First-principles data

TiAuTl(210) (F$\bar{4}$3m, No. 216)
functional: r²SCAN
work function: 4.10 eV

Cr4AlB4 (Immm), (121) surface, no spin
functional: GGA-PBEsol
γ$_{surf}$: 3.21 J/m2

Be8GeSi2As2Se7 (Pmn21)
functional: Boltzmann equation in r2SCAN
coherence fraction κ$_C$/(κ$_P$ + κ$_C$) at 300 K from r2SCAN BTE calculations: 1.05 %
mean relative phonon linewidth at 300 K (BTE, r2SCAN): 0.25 %
avg. lattice thermal conductivity (LTC) at 300 K with the r2SCAN meta-GGA: 46.5 W/(m·K)

magnesium nitride (Pbcn, No. 60)
functional: HSE06
computed E$_{gap}$: 2.60 eV
experimental value: Mg3N2 (anti-bixbyite, Ia-3): band gap 2.8 eV

BaHg5 (P6/mmm), (10-10) surface
functional: r²SCAN
work function: 3.78 eV

RuB (I41md)
functional: r²SCAN
computed E$_{gap}$: 0.00 eV

Mg$_4$Cu$_3$AgSb$_4$ (I$\bar{4}$c2, No. 120)
functional: HSE06
computed E$_{gap}$: 0.50 eV

LiPbAt3 (P3m1)
functional: HSE06 with spin-orbit coupling
Rashba contribution to the spin texture at the valence band edge (HSE06): 100 %

Lu4HfO8 (Cmc21)
functional: r²SCAN
modulus of rigidity (G): 50 GPa
Young's modulus: 136 GPa

KTlAl$_2$O$_4$ (Pbca, No. 61)
functional: r²SCAN
calculated density: 5.09 g/cm3
signed distance to the hull of all other phases (positive above): 6 meV atom⁻¹
cohesive energy (E$_{coh}$): 5.25 eV atom⁻¹

Cu$_{13}$Mg$_3$Co$_4$Pt$_3$Rh$_3$O$_{26}$ (R3, No. 146), temperature: 300, grain: 50
functional: r2SCAN+U
phonon thermal conductivity in the c direction at 300 K from the BTE with r2SCAN+U force constants: 28.68 W/(m·K)
κ$_L$/κ$_L$,bulk for 50 nm grains at 300 K (r2SCAN+U): 22 %

CdAsP (I212121), temperature: 600, bands: hse06, carriers: holes, doping: 19
functional: AMSET without the carriers' screening of phonons (r2SCAN's bands fitted to HSE06's, with spin-orbit coupling)
p-type Seebeck coefficient S (10¹⁹ cm⁻³, 600 K, AMSET): 415 uV/K
maximum p-type power factor at 600 K from AMSET: 25.5 μW/(cm K²)
(S²σ)_max for hole doping along the highest-PF axis (AMSET, T = 600 K): 37.1 μW/(cm K²)
AMSET peak σS² along the most favorable axis divided by σS² along the least favorable axis at equal p-type doping and 600 K: 2.5
dimensionless figure of merit at 600 K, optimized over hole concentration, for an assumed phonon thermal conductivity: 0.89

silicon dioxide (C2/m, No. 12)
functional: r²SCAN
mean atomic volume: 18.9 Å³ per atom
experimental value: volume 19.57 Å³/atom (30 K, diffraction)

Ta$_3$V$_3$C (P4/mmm, No. 123)
functional: r²SCAN
magnetic moment per atom: 0.00 μB/atom

Ge$_{17}$Se$_3$ (Pmma, No. 51)
functional: HSE06
computed E$_g$ (direct): 0.26 eV
calculated density: 4.78 g/cm3
signed distance to the hull of all other phases (positive above): 23 meV atom⁻¹

KSr$_3$Ta$_4$O$_{12}$ (P$\bar{6}$m2, No. 187)
functional: r²SCAN
computed E$_{gap}$: 0.00 eV

YSi$_8$O (R$\bar{3}$m, No. 166)
functional: r²SCAN
modulus of rigidity (G): 68 GPa
Young's modulus: 167 GPa

Cs3Pt3In5 (P-6m2)
functional: r²SCAN
formation enthalpy: -0.42 eV atom⁻¹

Na$_2$CaTi$_3$W$_3$FeCo$_5$As$_9$(0001) (P31m, No. 157), spin-paired calculation
functional: r²SCAN
γ$_{surf}$: 0.91 J/m2

thallium(I) orthovanadate (P6$_3$, No. 173)
functional: r2SCAN+rVV10
modulus of rigidity (G): 11 GPa
Young's modulus: 27 GPa

Sc$_2$ZrSe$_3$ (P$\bar{3}$m1, No. 164)
functional: r2SCAN+rVV10
magnetic moment per atom: 0.00 μB/atom

Al4SnSb2Se (I-42m)
functional: HSE06
computed E$_{gap}$: 1.49 eV

W2MoS6 (P63/mcm)
functional: r2SCAN+rVV10
magnetic moment per atom: 0.00 μB/atom

tetragonal spinel Cu$_2$GeO$_4$
functional: r2SCAN+U
phonon mean free path at 50% cumulative lattice thermal conductivity at 300 K (BTE, r2SCAN+U): 69.6 nm
four-phonon scattering fraction for heat-carrying modes at 300 K from the Boltzmann transport equation with r2SCAN+U: 11.3 %

AlB2-type VB2 (P6/mmm)
functional: r2SCAN+rVV10
mean atomic volume: 7.7 Å³ per atom
experimental value: volume 7.93 Å³/atom (295 K, diffraction)

Fe1 Mo1 O6 Pb2 (C2/m)
functional: r2SCAN+U with the gap of HSE06, with independent particles
imaginary refractive index k of the film at 365 nm: 0.66
real part of the film's complex refractive index at 365 nm: 3.35

BeTa$_2$SiO$_8$ (I$\bar{4}$m2, No. 119), temperature: 300
functional: r²SCAN
largest principal value of the r2SCAN BTE lattice thermal conductivity tensor at 300 K: 15.03 W/(m·K)
isotopically pure average lattice thermal conductivity at 300 K (r2SCAN, BTE): 14.22 W/(m·K)
four-phonon (4ph) share of scattering among the phonons responsible for heat transport at 300 K from the Peierls–Boltzmann equation in r2SCAN: 3.9 %
mean free path above which phonons carry half of the heat at 300 K (Boltzmann transport, r²SCAN): 60.7 nm
κ$_{ph}$,a (300 K, r2SCAN BTE): 15.03 W/(m·K)
b-axis lattice thermal conductivity at 300 K from the Boltzmann transport equation with r2SCAN: 15.03 W/(m·K)

CuPtO$_2$ (I$\bar{4}$m2, No. 119)
functional: r2SCAN+U
modulus of rigidity (G): 44 GPa
Young's modulus: 123 GPa

Cs$_2$TiSnW$_2$O$_8$(AsO$_4$)$_2$(012) (P1, No. 1)
functional: r²SCAN
γ$_{surf}$: 0.43 J/m2

Cu2ZnSnSe4 (I-42m), (001) surface
functional: r²SCAN
γ$_{surf}$: 0.33 J/m2

BeGa$_2$GeN$_4$ (Pmn2$_1$, No. 31), temperature: 300
functional: Boltzmann equation in r2SCAN
mean κ$_{lat}$ at T = 300 K obtained by solving the phonon Boltzmann equation with r2SCAN force constants: 67.79 W/(m·K)
lattice thermal conductivity along the least conductive direction at 300 K (r2SCAN): 62.5 W/(m·K)
lattice thermal conductivity anisotropy ratio κ$_{max}$/κ$_{min}$ at 300 K (BTE, r2SCAN): 1.13
mean relative phonon linewidth at 300 K (BTE, r2SCAN): 0.30 %
coherence fraction κ$_C$/(κ$_P$ + κ$_C$) at 300 K from r2SCAN BTE calculations: 0.23 %

La$_2$ZnSnO$_6$ (P2$_1$/c, No. 14)
functional: r²SCAN
magnetic moment per atom: 0.00 μB/atom